First-principles data

Q: What does PET-OMAD-S (machine-learned potential) give for SrYScTe4 (P2/m) ((001) in-plane biaxial strain of +0.8%)?
A: The volume per atom is 34.8 Å^3/atom.

Q: What does rigid-ion Morse (force field) give for MgZn2O3 (I4/mmm) ((001) in-plane biaxial strain of +2.25%)?
A: The volume per atom is 9.5 Å^3/atom.

Task: estimate the r2SCAN meta-GGA result for SrLaO4 (Cm) (+1.5% biaxial strain in the (100) plane).
Answer: volume per atom 16.4 Å^3/atom

Task: estimate the MACE-MPA-0 (machine-learned potential) result for YTiIr2Al (I-4m2).
Answer: volume per atom 18.6 Å^3/atom

Task: estimate the DFT-LDA result for Hg2GeSiAs4 (I-42m).
Answer: volume per atom 24.3 Å^3/atom

Q: What does HSE06 hybrid DFT give for Hg2PbGeP4 (I-4)?
A: The volume per atom is 24.4 Å^3/atom.

Task: estimate the PET-OMAD-S (machine-learned potential) result for TaMo (Cmmm).
Answer: volume per atom 16.4 Å^3/atom

Task: estimate the DFT-LDA result for ordered In0.5Al1.5O3 (R-3).
Answer: volume per atom 9.8 Å^3/atom

Q: What does PET-OMat-S (machine-learned potential) give for SrCaSc4O8 (F-43m)?
A: The volume per atom is 14.1 Å^3/atom.

Q: What does HSE06 hybrid DFT give for LiAgNb2O6 (R3)?
A: The volume per atom is 11.7 Å^3/atom.

Task: estimate the AM05 result for Pt3Cu2 (R-3m) (P = 16 GPa).
Answer: volume per atom 12.9 Å^3/atom

Q: What does DFT (PBEsol) give for ordered Zn0.25Cd0.75S (P-43m)?
A: The volume per atom is 23.2 Å^3/atom.

Q: What does DFT (PBEsol) give for MnCo (Cmmm) (remark: not the ground state; doubtful)?
A: The volume per atom is 10.4 Å^3/atom.

Q: What does MACE-MPA-0 (machine-learned potential) give for Y2Lu2O (P4/mmm)?
A: The volume per atom is 23.8 Å^3/atom.

Task: estimate the r2SCAN meta-GGA result for AuPbSb (F-43m).
Answer: volume per atom 27.5 Å^3/atom

Task: estimate the DFT (PBEsol) result for Ca2Cu3Sb (R-3m).
Answer: volume per atom 18.7 Å^3/atom

Task: estimate the DFT (PBEsol) result for In2AlAsSb2 (P3m1) ((0001) in-plane biaxial strain of -1%).
Answer: volume per atom 30.1 Å^3/atom

Q: What does WC give for TiNi2 (Fd-3m)?
A: The volume per atom is 12.1 Å^3/atom.

Task: estimate the r2SCAN+SOC result for Ru5Ge (P2/m) (uniaxial [010] strain of +1%).
Answer: volume per atom 13.8 Å^3/atom

Q: What does PET-OMAD-S (machine-learned potential) give for ordered SnS0.25Se0.75 (R-3m) (uniaxial [1-100] strain of -2.4%)?
A: The volume per atom is 25.4 Å^3/atom.

Task: estimate the SCC-DFTB (tight binding) result for silicon (Si) (Ia-3).
Answer: volume per atom 18.5 Å^3/atom
In the lab, it shows a volume of 18.26 Å³/atom (diffraction).

Task: estimate the r2SCAN+rVV10 result for Mn2CoIn (F-43m) (remark: not the ground state).
Answer: volume per atom 14.4 Å^3/atom

Q: What does BEEF-vdW give for SrNiZnGe2 (I4mm)?
A: The volume per atom is 20.0 Å^3/atom.

Q: What does PBE0 give for copper aluminum disulfide (CuAlS2) (C2)?
A: The volume per atom is 21.4 Å^3/atom.
When CuAlS2 (I-42d) is measured, the volume is 18.38 Å³/atom (diffraction).

Q: What does vdW-DF2 give for AcSBr (P4/nmm) (-2.4% uniaxial strain along [001])?
A: The volume per atom is 33.9 Å^3/atom.

Q: What does r2SCAN meta-GGA give for GaAl3N4 (P3m1) (-1.2% uniaxial strain along [0001])?
A: The volume per atom is 10.6 Å^3/atom.

Task: estimate the DFT-LDA result for V3W5 (Im-3m).
Answer: volume per atom 14.3 Å^3/atom

Task: estimate the HSE06 hybrid DFT result for Cs3OI (Pm-3m).
Answer: volume per atom 41.2 Å^3/atom

Task: estimate the HSE03 result for Ir2ZnAl (P4/mmm).
Answer: volume per atom 13.4 Å^3/atom

Q: What does r2SCAN meta-GGA give for RbY2InS4 (P-6m2) ((11-20) in-plane biaxial strain of +2%)?
A: The volume per atom is 27.3 Å^3/atom.

Q: What does MACE-MPA-0 (machine-learned potential) give for Ga5N4Sb (I-4m2) (remark: doubtful: it relaxed to a cell whose proportions differ from the given one's by over 8%)?
A: The volume per atom is 14.6 Å^3/atom.

Q: What does M06-SX give for In3GaAl2N6 (P3m1)?
A: The volume per atom is 12.9 Å^3/atom.